Calculated properties

KRhTe2 (P-3m1) by PET-OMAD-S (machine-learned potential) => volume 27.6 Å³/atom
Hf4ZrTi3O4 (#8) by MACE-MPA-0 (machine-learned potential) => volume 14.4 Å³/atom
BaRh2In (#166) by DFT-PBEsol => volume 25.1 Å³/atom
Pd5Zn6 (#12) by DFT (r2SCAN) => volume 14.7 Å³/atom
Pb3Se2S (Cmcm) by r2SCAN0 => volume 28.7 Å³/atom
Cu7Ge (#71) by r2SCAN+rVV10 => volume 11.7 Å³/atom
ordered Zn0.75Hg0.25Se (#8) by DFT (r2SCAN) => volume 24.3 Å³/atom
Ba3Zn4Ge2 (#12) by DFT (r2SCAN) => volume 27.9 Å³/atom
PbSnSSe (#11) by DFT (r2SCAN) => volume 27.5 Å³/atom
CsK3Hf4Te8 (R3m) by PET-OMat-S (machine-learned potential) => volume 32.5 Å³/atom
Cu2HfSe2Te (#12) by DFT (r2SCAN) => volume 23.1 Å³/atom
TiNiAl2 (#63) by DFT-PBEsol => volume 14.2 Å³/atom
PbMn2O6 (P-31m) by DFT (r2SCAN) (remark: not the ground state) => volume 10.7 Å³/atom
Fe (iron) (#191) by DFT (r2SCAN) (remark: doubtful: it relaxed to a cell whose proportions differ from the given one's by over 8%) => volume 12.3 Å³/atom; vs observed: Fe (Im-3m): volume = 11.76 Å³/atom (298 K, diffraction)
SrIn2SnO6 (#148) by MACE-MPA-0 (machine-learned potential) => volume 16.1 Å³/atom
BaPbTi2O6 (#25) by r2SCAN+rVV10 => volume 12.6 Å³/atom
As4Te3 (#12) by PET-OMat-S+D3(BJ) (machine-learned potential) => volume 25.0 Å³/atom
Nb2WSiGe (#26) by MACE-MPA-0 (machine-learned potential) => volume 15.6 Å³/atom
HfGa2Al3 (#115) by DFT (r2SCAN) => volume 17.8 Å³/atom
MoIr5 (#12) by PET-MAD-S 1.6 (machine-learned potential) => volume 14.4 Å³/atom
Ga3AlN3As (#6) by rMS-RPBEl => volume 13.8 Å³/atom
Sr4In2Au6Sn7Ge (#121) by DFT-PBEsol => volume 24.7 Å³/atom
CaLa5 (#123) by DFT (r2SCAN) => volume 38.1 Å³/atom
Sr5PbTe6 (P-31m) by hybrid DFT (HSE06) => volume 37.6 Å³/atom
MgY4Zn2Al (#166) by PET-OMat-S (machine-learned potential) => volume 24.2 Å³/atom
Li2TlAsSeS3 (#8) by SCAN0 => volume 23.1 Å³/atom
V2AlGa2 (#1) by PET-MAD-S 1.6 (machine-learned potential) => volume 14.3 Å³/atom
MgZn2Te3 (#119) by MACE-MPA-0+D3(BJ) (machine-learned potential) => volume 30.1 Å³/atom
NaGaTe2 (I-42d) by DFT-PBEsol => volume 33.0 Å³/atom
Cs3Ag2Cl3Br2 (#139) by DFT (r2SCAN) => volume 37.2 Å³/atom
Cu4Zn2Sn2SeS3Te4 (#8) by DFT (r2SCAN) => volume 24.5 Å³/atom
PdAl2 (#225) by DFT (r2SCAN) => volume 17.1 Å³/atom